DFT results

When indium phosphide (InP) [Immm] is calculated with PBE, the volume per atom is 21.3 Å^3/atom. Experiment gives InP (F-43m) a volume of 25.03 Å³/atom (diffraction).

We ran r2SCAN on TaVO4 [Cmmm] (at 5 GPa) (remark: doubtful) and found that its DOS within ~0.2 eV of EF is 0.362 states/eV per atom.

When GaN₄ScY₂ [R3̄m] is calculated with revPBE, the calculated minimum direct band gap is 1.497 eV.

We ran MACE-MPA-0+D3(BJ) (machine-learned potential) on Al₅InP₆ [P31m] and found that its wavenumber of the lowest-lying optical phonon at the Brillouin zone centre (negative if imaginary) is 83.28 cm-1.

We ran r²SCAN+rVV10 on GaAlB2N4 [P3m1] and found that its electron effective mass is 0.41 m₀.

When IrNi3Ge2Si2 [Pm] (+4.5% biaxial strain in the (100) plane, other dimensions held) is calculated with PBEsol, the DOS within ~0.2 eV of EF is 0.373 states/eV per atom, the E_strained − E_unstrained is 54.09 meV/atom and the avg. in-plane stress (+ = tension) is 13.10 GPa.

We ran PBE+D3(BJ) on CdSSe4 [Pmn21] (+1.6% uniaxial strain along [100]) and found that its harmonic mean of the directional hole effective masses is 0.400 m₀, its E_strained − E_unstrained is 1.076 meV/atom and its uniaxial stress (+ tensile, − compressive) is 0.741 GPa.

We ran HSE06+D3(BJ)-ATM on O₆ScTiY₂ [I4/m] and found that its calculated electronic band gap is 0.00 eV.

We ran PET-OMat-S (machine-learned potential) on ordered W₀.₅Mo₀.₅ [Amm2] (ε_[010] = -0.75%, uniaxial) and found that its E_strained − E_unstrained is 1.142 meV/atom and its uniaxial stress (+ tensile, − compressive) is -2.968 GPa.

When technetium trioxide (TcO₃) [Pm3̄m] is calculated with PBE, the polycrystalline Poisson's ratio ν (Hill average) is 0.269, the longitudinal wave velocity of the polycrystalline aggregate is 9.011 km/s, the aggregate shear-wave velocity VS is 5.062 km/s and the θD from elastic constants is 708.0 K.

We ran optB88-vdW on Al₂MoTi [Amm2] and found that its DOS within ~0.4 eV of EF is 0.766 states/eV per atom.

We ran PBE+D3(BJ) on ordered GaTe₀.₅Se₀.₅ [R3m] and found that its calculated electronic band gap is 0.28 eV. In experiments on GaTe0.5Se0.5 (alloy, monoclinic, C2/m), the band gap is 1.8 eV (nanostructure, photoluminescence).

When GaIn₃O₈Zn₂ [R3̄m] is calculated with MACE-MPA-0 (machine-learned potential), the wavenumber of the lowest-lying optical phonon at the Brillouin zone centre (negative if imaginary) is 75.78 cm-1.

We ran GLLB-SC on MgPb₂Se₂Te [Imm2] and found that its electron effective mass is 0.22 m₀.

When ScTiCu2 [P4/mmm] (-3.6% biaxial strain in the (001) plane) is calculated with PBEsol, the magnetic moment is 0.15 μB/atom.

We ran vdW-DF on CoHfLa₂O₆ [P4/mmm] and found that its DOS within ~0.2 eV of EF is 0.136 states/eV per atom and its DOS spin polarization near EF is 22.00 %.

We ran PBEsol on AlInN₄Sc₂ [R3̄m] (ε_[0001] = +2%, uniaxial) and found that its E_strained − E_unstrained is 5.034 meV/atom and its uniaxial stress (+ tensile, − compressive) is 7.681 GPa.

We ran r2SCAN on dinickel germanide (Ni₂Ge) [P6₃/mmc] (under 20 GPa pressure) and found that its volume per atom is 10.6 Å^3/atom.

When BaBi₂Pd₂ [P4/mmm] is calculated with r2SCAN, the calculated density is 9.175 g cm⁻³, the mean nearest-neighbour (NN) spacing is 2.976 Å, the unit-cell parameter a is 4.644 Å, the lattice parameter c is 6.447 Å and the Bi-site bond length averaged over the 5 nearest neighbours is 2.866 Å.

When Si6C [R3m] (-1.5% uniaxial strain along [11-20]) is calculated with GFN1-xTB (tight binding), the calculated electronic band gap is 0.00 eV.

We ran PET-OMat-S (machine-learned potential) on hcp rhenium [P6₃/mmc] and found that its K0 is 331 GPa. In experiments on Re (P63/mmc), the bulk modulus is 372 GPa (300 K).

When In₃NP₂ [P3m1] is calculated with optB88-vdW, the volume per atom is 23.2 Å^3/atom.

When BaCdMn2O6 [P-6m2] is calculated with PBE, the calculated density is 5.780 g cm⁻³, the mean nearest-neighbour (NN) spacing is 2.084 Å, the unit-cell parameter a is 5.541 Å, the lattice parameter c is 4.923 Å and the Cd-site bond length averaged over the 12 nearest neighbours is 2.893 Å.

When AlGaO₃ [R3c] (-1% equibiaxial strain in (0001)) is calculated with LDA, the lattice strain Δd/d0 of the (0001) planes is 0.665 %.

When S₂Se₆SiSn₃ [P3̄m1] is calculated with HSE06, the calculated electronic band gap is 0.99 eV.

We ran PBE on a 2D slab of FeMnTe₂ and found that its DOS within ~0.2 eV of EF is 0.609 states/eV per atom, its DOS spin polarization near EF is 52.29 % and its maximum atom-resolved spin moment is 2.005 Bohr magnetons.

We ran PBE+U on Eu₄I₆O [P6₃mc] and found that its magnetic moment is 2.54 μB/atom.

When ordered AlAs₀.₅Sb₀.₅ [P4̄m2] is calculated with PBEsol (remark: doubtful), the total (electronic + ionic) dielectric constant is 13.0.

When Sn2Ge2SSe2Te [Pm] (at 3 GPa) is calculated with HSE06@PBE (remark: doubtful: the step to a band edge, which was taken from another method's bands, may not hold here), the calculated electronic band gap is 0.50 eV.

When La₅NiO₁₆Sb₃ [P1̄] is calculated with PBE+U, the maximum atom-resolved spin moment is 1.790 Bohr magnetons.

We ran PBE on tricobalt tetrasulfide (Co₃S₄) [Fd3̄m] (+0.75% equibiaxial strain in (110)) and found that its calculated density is 5.019 g cm⁻³, its mean nearest-neighbour (NN) spacing is 2.170 Å, its shortest Co nearest-neighbour distance is 2.133 Å, its d_max from Co to its first coordination shell is 2.265 Å and its lattice strain Δd/d0 of the (110) planes is -0.725 %. When unstrained Co3S4 (linnaeite, Fd-3m) is measured, the density is 4.8 g/cm³.

We ran PBEsol on HfMo₂TiW₂ [Imm2] (using the HfZrW₂Mo₂ cell parameters) and found that its mean nearest-neighbour (NN) spacing is 2.811 Å and its Ti-site bond length averaged over the 16 nearest neighbours is 3.160 Å.